Calculated properties

## AlH6Li2Na (C2/c)
r²SCAN results
formation enthalpy: -0.31 eV/atom

## AuIn2 (P21/c)
GGA-PBE results
formation enthalpy: -0.16 eV/atom
experiment: AuIn2 (Fm-3m): formation enthalpy = -18 kcal/mol, or -0.26 eV/atom (298.15 K)

## B2Nb2Re (P4/mbm)
r²SCAN results
formation enthalpy: -0.73 eV/atom

## spinel Cr4CuFeS8
GGA-PBE results
formation enthalpy: -0.66 eV/atom

## INO (Pnma)
HSE06+D3 results
formation enthalpy: 0.28 eV/atom

## Tl2ZnF8 (C2/m)
r2SCAN+rVV10 results
formation enthalpy: -2.19 eV/atom

## NpSb (Fm-3m)
r2SCAN+rVV10 results
formation enthalpy: -0.88 eV/atom

## LiAgB2O4 (P-1)
r2SCAN+rVV10 results
formation enthalpy: -2.07 eV/atom

## Al3LiNa2P4 (P-4m2)
HSE06 results
formation enthalpy: -0.55 eV/atom

## C8Si2U9 (I4/mmm)
GGA-PBE results
formation enthalpy: -0.16 eV/atom

## WNCl3 (P42nm)
rev-vdW-DF2 results
formation enthalpy: -0.79 eV/atom

## C2Ta2Te2W (P-3m1)
r2SCAN+rVV10 results
formation enthalpy: -0.19 eV/atom

## Ag2BaS2 (P-3m1)
r2SCAN+rVV10 results
formation enthalpy: -1.05 eV/atom

## Mn2S4Sn (I-42m)
GGA-PBEsol results
formation enthalpy: -0.42 eV/atom

## Fe2K2O5Rb4 (C2/m)
r²SCAN results
formation enthalpy: -1.44 eV/atom

## EuH2 (Pnma)
GGA-PBE results
formation enthalpy: -0.58 eV/atom

## F3Ni (P212121)
r2SCAN+U results
formation enthalpy: -1.80 eV/atom

## boehmite (AlHO2) (Cmc21)
r²SCAN results
formation enthalpy: -2.50 eV/atom
experiment: formation enthalpy = -995.3 kJ/mol (powder, high-temperature oxide-melt calorimetry)

## TlSn2IrS6 (R-3)
r2SCAN+rVV10 results
formation enthalpy: -0.58 eV/atom

## GdMg (P4/mmm)
r²SCAN results
formation enthalpy: -0.10 eV/atom

## Ba2SrHf2SnO9 (P-3m1)
r²SCAN results
formation enthalpy: -3.26 eV/atom

## H4K2Pt (I4/mmm)
r²SCAN results
formation enthalpy: -0.49 eV/atom

## N2NaU (R-3m)
GGA-PBE results
formation enthalpy: -1.00 eV/atom

## KAgAu2Se2 (C2/m)
HSE06 results
formation enthalpy: -0.51 eV/atom